First-principles data

Formula, Space group, System, expt., Method, Remark, Volume [Å³ per atom]
Ta3NbFe4Co4Ga4, P-43m, -3% biaxial strain in the (111) plane, -, PET-OMat-S (machine-learned potential), -, 12.6
Hg2RhAl3, R-3m, at 10 GPa, -, HSEsol, -, 15.8
C16H10ZnN4S4, "C2, no. 5", -, -, MACE-MPA-0+D3(BJ) (machine-learned potential), doubtful: it relaxed to a cell whose proportions differ from the given one's by over 8%, 12.4
ZrSn3SSe7, "Cm, no. 8", -, -, rev-vdW-DF2, -, 26.6
hexagonal Al4SiC4, -, uniaxial strain ∥ [0001]: +1%, "unstrained Al4SiC4 (P63mc): volume = 11.20 Å³/atom (298 K, diffraction)", r2SCAN, -, 11.3
yttrium silver germanide Y2AgGe6, "Amm2, no. 38", -, -, r2SCAN, -, 20.4
intermetallic Ba2SnIn, "Cm, no. 8", -, -, PET-MAD-S 1.6 (machine-learned potential), -, 45.9
L11 CuPt, "R-3m, no. 166", -, -, EAM (force field), -, 12.8